DFT results

Formula  Space group  System  Theory  Calculated smallest direct gap [eV]  experimental value
rhombohedral CdZnO2(11-20) slab  R3m  thickness t = 8.4 Å  DFT-PBEsol  0.749  -
monoclinic In3GaSe4  Cm  -  PBEsol+D3  0.236  -
β-silicon nitride  -  -  DFT (LDA)  4.351  Si3N4 (c (cubic), Fd-3m): band gap 4.8 eV
trigonal Cd2SSe  P3m1  -  PBE+D3(BJ)  0.692  -
monoclinic HZO (HfZrO4)  Pc  -  DFT-HSE06  5.958  -
HfSSe  P3m1  -  PBE0@PBE  3.213  -
double perovskite LiBa2ReO6  -  -  HSE06@PBE  3.594  -
K2NaCl3  I4/mmm  (110) surface, 9.3 Å film  DFT (LDA)  4.564  -
orthorhombic silver selenide (Ag2Se)  P212121  (100) facet, thickness t = 9.0 Å  TPSS  1.193  bulk Ag2Se (orthorhombic, P212121): band gap 0.15 eV
3R-MoSe2  R3m  sheet, 4 layers  PBE0@PBE  2.620  bulk MoSe2 (P63/mmc): smallest direct gap 1.47 eV (single crystal, optical absorption)
cubic cadmium oxide (CdO)  F-43m  -  DFT-HSE06  0.996  CdO (rock salt, Fm-3m): smallest direct gap 2.3 eV
2H-silicon carbide(10-10) slab  P63mc  H-terminated 5.4 Å slab  HSE06@PBE  4.539  bulk SiC (cubic, F-43m): smallest direct gap 6.0 eV (300 K)
SnPbS2  P4/mmm  (110) surface, 11.8 Å film  DFT-PBEsol  0.954  -
B1 magnesium sulfide  -  -  HSE06@PBE  4.740  -
orthorhombic Ge2PBr  Pmn21  -  DFT-r2SCAN  1.386  -
BCT-zinc oxide  -  -  DFT (LDA)  0.796  ZnO (wurtzite, P63mc): band gap 3.35 eV (300 K, direct)